Simulation summary

compound & space group & case & functional & volume [Å³/atom] & experiment \\
\hline
In3Al3AsSb5 & Pmm2, orthorhombic & +1% biaxial strain in the (001) plane & GGA-PBEsol & 31 & - \\
TaHf4C2N3 & R-3m, rhombohedral & - & LDA & 11 & - \\
Ga2BP3 & Imm2, orthorhombic & -1.5% biaxial strain in the (001) plane & GGA-PBEsol & 17 & - \\
Re2FeCu & Pmm2 & -2.4% uniaxial strain along [001] & MACE-MPA-0 (machine-learned potential) & 13 & - \\
GaBNP & P3m1, trigonal & - & PET-OMat-S (machine-learned potential) & 12 & - \\
fcc copper & - & - & GGA-PBE & 12 & volume 11.49 Å³/atom (180 K, diffraction) \\
niobium monophosphide (NbP) & I4_1md, tetragonal & - & RPBE & 16 & - \\
GeY2S4 & I-4m2 & - & LDA & 22 & - \\
NaCuZnTe2 & P-4m2, tetragonal & - & SCAN & 25 & - \\
Hf4CN3 & C2/m & C2/m order with 38% unlike pairs & GGA-PBEsol & 12 & - \\
Sn & Pm-3m & - & LDA & 27 & Sn (I41/amd): volume 27.05 Å³/atom (diffraction) \\
In2CoNiBi2 & R3m, rhombohedral & +0.75% uniaxial strain along [0001] & GGA-PBEsol & 21 & - \\
Pd5PbSn & R3m, rhombohedral & - & GGA-PBE & 18 & - \\
stannite-type Cu2ZnGeTe4 & - & - & GGA-PBEsol & 27 & - \\
GeSnSSe & R3m, rhombohedral & at 8 GPa & GGA-PBEsol & 20 & - \\
MgAgAs-type ScAuSn & - & - & CHGNet 0.3.0+D3(BJ) (machine-learned potential) & 22 & volume 22.04 Å³/atom (diffraction) \\
Sb2SeTe2 & R3m, rhombohedral & +1% uniaxial strain along [11-20] & PET-OMat-S+D3(BJ) (machine-learned potential) & 30 & unstrained Sb2SeTe2 (R-3m): volume 30.32 Å³/atom (302 K, diffraction) \\
La2IrAuSi2 & Imm2 & -3% uniaxial strain along [100] & GGA-PBEsol & 22 & - \\
Mg4SnSiO8 & C2/m & - & GGA-PBEsol & 11 & - \\
Pb2Hg6SeSTe6 & R3m, rhombohedral & - & PET-OMat-S (machine-learned potential) & 37 & - \\
δ-tungsten mononitride & P-6m2, hexagonal & - & r²SCAN & 10 & volume 10.23 Å³/atom (diffraction) \\
hafnium titanate (HfTiO4) & I-4m2, tetragonal & at 5 GPa & SevenNet-l3i5 (machine-learned potential) & 13 & - \\
β-cristobalite silicon(IV) oxide & I-42d, tetragonal & - & Vashishta (force field) & 15 & SiO2 (P3121): volume 12.58 Å³/atom (diffraction) \\
SnSi2CGe2 & Imm2 & +1.2% biaxial strain in the (001) plane & GGA-PBEsol & 19 & - \\